Computed values

When Br7 Nb1 Sc6 Te7 in C2, No. 5 is calculated with r2SCAN+D4, the calculated least direct gap is 0.38 eV.
We ran HSE06 on F1 H5 K6 S4 Si2 in P1, No. 1 and found that its calculated least direct gap is 4.63 eV, its density is 1.76 g/cm³ and its energy above competing phases is 26 meV/atom.
When Hf1 Hg1 O3 in P-1, No. 2 is calculated with HSE06, the calculated least direct gap is 4.40 eV, the density is 9.32 g/cm³ and the energy above competing phases is 25 meV/atom.
We ran r2SCAN+U on Cu1 Li1 O2 in Cmcm, No. 63 and found that its calculated least direct gap is 1.24 eV.
When MoN2 in P-6m2 is calculated with HSE06, the calculated least direct gap is 1.76 eV.
When K27 Li5 Si32 in R3, No. 146 is calculated with HSE06, the calculated least direct gap is 2.20 eV, the density is 1.69 g/cm³ and the energy above competing phases is 15 meV/atom.
When Ca2 Cs2 F7 K1 in I4/mmm, No. 139 is calculated with HSE06, the calculated least direct gap is 8.50 eV.
We ran HSE06 on Ce2 Ho3 O16 Pa3 in P-4m2, No. 115 (remark: 4f levels left out) and found that its calculated least direct gap is 3.63 eV.
We ran r2SCANh on KZn15S15Cl in Pm and found that its calculated least direct gap is 3.20 eV, its density is 3.87 g/cm³ and its energy above competing phases is 74 meV/atom.
When F6 O12 W5 in P1, No. 1 is calculated with HSE06, the calculated least direct gap is 3.97 eV.
When Zn3BeO4 in Pmn21 is calculated with HSE06, the calculated least direct gap is 3.51 eV.
When O6 Te1 Tl2 Zr1 in R3, No. 146 is calculated with HSE06, the calculated least direct gap is 3.12 eV and the calculated band gap with spin-orbit coupling is 3.04 eV.
When beta-K2SO4-type Tl2SeO4 is calculated with HSE06, the calculated least direct gap is 4.58 eV and the calculated band gap with spin-orbit coupling is 4.39 eV.
We ran r2SCAN+U on Li1 Mo1 O2 in R-3m, No. 166 and found that its calculated least direct gap is 3.56 eV and its calculated band gap with spin-orbit coupling is 3.39 eV.
We ran HSE06 on Dy1 O4 U1 in I4_1/amd, No. 141 (remark: 4f levels left out) and found that its calculated least direct gap is 2.70 eV.
We ran r2SCAN on Ra4Bi2RhIrO10 in C2 and found that its calculated least direct gap is 0.42 eV and its calculated band gap with spin-orbit coupling is 0.11 eV.
We ran r2SCAN+rVV10 on HgBeO2 in P1 and found that its calculated least direct gap is 1.57 eV.
When Bi6 Cl2 Cs2 O3 S6 in C2/m, No. 12 is calculated with HSE06, the calculated least direct gap is 1.28 eV.
When Li3 O4 Ta1 in P2/c, No. 13 is calculated with HSE06, the calculated least direct gap is 6.32 eV and the calculated band gap with spin-orbit coupling is 6.20 eV. Measurements on Li3 O4 Ta1 (alloy, Fm-3m) find a smallest direct gap of 4.95 eV (diffuse reflectance) and a band gap of 4.65 eV.
We ran HSE06 on B2 Ge1 Mg1 O6 in R-3, No. 148 and found that its calculated least direct gap is 6.75 eV and its calculated band gap with spin-orbit coupling is 6.59 eV.
We ran HSE06 on Ba1 O3 Ti1 in Pnma, No. 62 and found that its calculated least direct gap is 4.41 eV. As measured, Ba1 O3 Ti1 (tetragonal, P4mm) has a smallest direct gap of 3.13 eV (single crystal, 298 K, from k^2 extrapolation, optical absorption edge).
We ran HSE06 on Ag1 Cu1 Ga2 O4 in P-6m2, No. 187 and found that its calculated least direct gap is 3.01 eV.
We ran HSE06 on Ca1 F8 Gd4 Li4 Mg3 O16 Si4 in P1, No. 1 and found that its calculated least direct gap is 5.92 eV.
We ran HSE06 on Ca2 Mo1 N1 O5 Y1 in Cmc2_1, No. 36 and found that its calculated least direct gap is 4.26 eV and its calculated band gap with spin-orbit coupling is 4.12 eV.
We ran r2SCAN on La2Ti3O9 in Imma and found that its calculated least direct gap is 2.64 eV.
When Ge1 Hg10 S8 Se4 Tc1 in P1, No. 1 is calculated with HSE06, the calculated least direct gap is 0.68 eV.
When In3 S6 Sb1 in P2_1/m, No. 11 is calculated with HSEsol, the calculated least direct gap is 2.28 eV, the calculated band gap with spin-orbit coupling is 2.22 eV, the density is 4.77 g/cm³ and the energy above competing phases is 33 meV/atom.
When Cd1 K2 O6 Os1 in Fm-3m, No. 225 is calculated with HSE06, the calculated least direct gap is 2.42 eV.
We ran HSE06 on Cl3 Tl1 in C2/m, No. 12 and found that its calculated least direct gap is 3.40 eV and its calculated band gap with spin-orbit coupling is 3.31 eV.
When ordered Ga0.375Al0.625N in I-43m, No. 217 is calculated with HSE06, the calculated least direct gap is 4.49 eV.
When Li6SrHf2Zr2N8 in R-3m is calculated with HSE06, the calculated least direct gap is 2.69 eV and the calculated band gap with spin-orbit coupling is 1.80 eV.
We ran HSE06 on K4 Mg3 Rb2 Se6 Si3 Te6 in Cmm2, No. 35 and found that its calculated least direct gap is 2.60 eV and its calculated band gap with spin-orbit coupling is 2.37 eV.